We ran r2SCAN+rVV10 on a (10-12)-oriented TaSc3N4 surface in No. 194 and found that its E_vac − EF is 3.16 eV.

We ran r²SCAN on Ti2HfN3 in No. 164 and found that its magnetic moment per atom is 0.00 μB per atom.

We ran r²SCAN on Ga3IrTi2 in No. 194 (spin-unpolarized) and found that its ρ_calc is 9.12 g/cc, its E_coh is 4.74 eV atom⁻¹ and its DOS at EF is 1.005 per eV per atom.

We ran r²SCAN on Sn2La9SrO18 in No. 147 and found that its depth of the in-gap state of the self-trapped hole is 2.55 eV and its hole self-trapping energy is 1.309 eV.

When In4Se3 in No. 58 is calculated with HSE, the calculated energy band gap is 0.60 eV. Experiment gives it a band gap of 0.64 eV (orthorhombic, direct).

We ran r2SCAN+rVV10 on a (010)-oriented VBiCa2O6 surface in No. 36 (remark: about 1.5 eV less on a face of like energy) and found that its χ (semilocal DFT) is 3.74 eV and its ionisation energy I at the semilocal level is 6.91 eV.

We ran r²SCAN on a (101)-oriented RhMnGe surface in No. 62 and found that its E_vac − EF is 4.34 eV.

When T2-Al2MgC2 in No. 164 is calculated with r2SCAN+rVV10, the average volume per atom is 11.3 Å³ per atom. Experimentally, it has a volume of 11.49 Å³/atom (298 K, diffraction).

When Zn4Te3S in No. 25 is calculated with a search for surface states (r2SCAN+rVV10) (remark: may differ on a face or cut of like energy), the calculated band gap of the surface at the semilocal level is 1.40 eV.

When Mn3Al4 in Immm is calculated with r²SCAN, the ρ_calc is 4.49 g/cc, the E_hull (compound itself excluded from the hull) is 120 meV atom⁻¹, the E_coh is 3.62 eV atom⁻¹ and the DOS at EF is 0.53 per eV per atom.

When Hf2Ge in I4/mcm is calculated with r²SCAN, the H adsorption energy (r2SCAN) is -1.29 eV.

We ran RPBE on a (110)-oriented half-Heusler BiCuMg surface and found that its RPBE E_ads(O2, molecular) is -2.24 eV.

When a neutral N vacancy in Sc3Ti5N8 in R-3m (N-rich) is calculated with r²SCAN, the ΔEf is 3.51 eV.

We ran r²SCAN on ReWHf in No. 107 and found that its formation energy per atom is -0.22 eV atom⁻¹.

When a (100)-oriented Pd5B2 surface in No. 15 is calculated with RPBE, the H adsorption energy (RPBE) is 0.06 eV.

When a (021)-oriented V5Si4 surface in No. 62 is calculated with r²SCAN, the E_vac − EF is 4.42 eV.